| compound | symmetry | system | method | result | lab value |
|---|---|---|---|---|---|
| AgGeSbSe3 | No. 9 | - | DFT (r2SCAN) | K0 27 GPa | - |
| Lu2O2(O2) | No. 14 | - | DFT (r2SCAN) | density 9.44 g/cm³; formation energy ΔEcp relative to the most competing phases 41 meV atom⁻¹; E_coh per atom 6.52 eV per atom | - |
| InGaS2 | No. 31 | - | r2SCAN+rVV10 | V/N 22.0 Å³/atom | - |
| Na2PdTeS | No. 8 | - | HSE06 with spin-orbit coupling | overall proportion of VBM spin polarization along one axis from HSE06 96 %; valley splitting Δv of the valence band edge at the HSE06 level 0.000 meV; Rashba contribution to the spin texture at the valence band edge (HSE06) 47 % | - |
| delafossite AgAlO2 | R-3m | (01-12) surface | DFT (r2SCAN) | VBM depth below vacuum 5.31 eV | - |
| CaCu2SnGeTe4 | No. 160 | - | hybrid DFT (HSE06) | theoretical smallest direct gap 0.95 eV | - |
| SrHfGeO5 | No. 15 | - | DFT (r2SCAN) | modulus of elasticity in shear 49 GPa; modulus of elasticity 129 GPa | - |
| ScAlO3 | No. 14 | - | DFT (r2SCAN) | V/N 11.6 Å³/atom | ScAlO3 (Pnma): volume 9.30 Å³/atom (293 K, diffraction) |